PBE gives SrTi2ZrO6 (P4/mmm) (at 8 GPa) a density of states within about 0.2 eV of the Fermi level of 0.491 states/eV per atom.
rev-vdW-DF2 gives Ru2NiAl3 (Pmmm) (remark: doubtful: it includes the strain energy of another functional's geometry) a formation energy of -0.7 eV per atom.
MACE-MPA-0 (machine-learned potential) predicts that ZnCuO₂ (P3m1, No. 156) has a volume of 12 Å³ per atom.
PBE gives PdLi₂S₂ (Immm, No. 71) (remark: without LO-TO splitting) a highest zone-center phonon of 459 cm⁻¹.
Measurements on Mo2Se3Te (alloy, P63/mmc) find an optical gap of 1.42 eV (1 layer, photoluminescence peak). PBE0@PBE gives Mo₂Se₃Te (P3m1, No. 156) a calculated smallest direct gap of 2.264 eV.
PBEsol predicts that NbHfO₄ (I4₁/a, No. 88) has an energy relative to the P-4m2 structure of 6.55 meV/atom.
LDA predicts that a 2D sheet of ReWS₄ (strained +0.5% along both in-plane axes) has a work function of 4.5 eV.
SCAN gives GaBNSb (Pmm2, No. 25) (under 1.5 GPa pressure) a density of states within about 0.2 eV of the Fermi level of 0.213 states/eV per atom.
LDA gives BaAgAs (P63/mmc) a bulk modulus of 58 GPa.
PBEsol gives Al₂LuLaO₆ (Imm2, No. 44) (remark: without LO-TO splitting) a highest zone-center phonon of 746 cm⁻¹.
r²SCAN gives HgCs₂Se₂ (Pbam, No. 55) (remark: doubtful: it includes the strain energy of another functional's geometry) a formation energy of -1.0 eV per atom.
PBEsol gives Cd2Hg2ZnTe5 (R3m) (+1.5% biaxial strain in the (0001) plane, other dimensions held) an energy relative to the unstrained cell of 4.521 meV/atom and a mean in-plane stress, positive in tension of 1.333 GPa.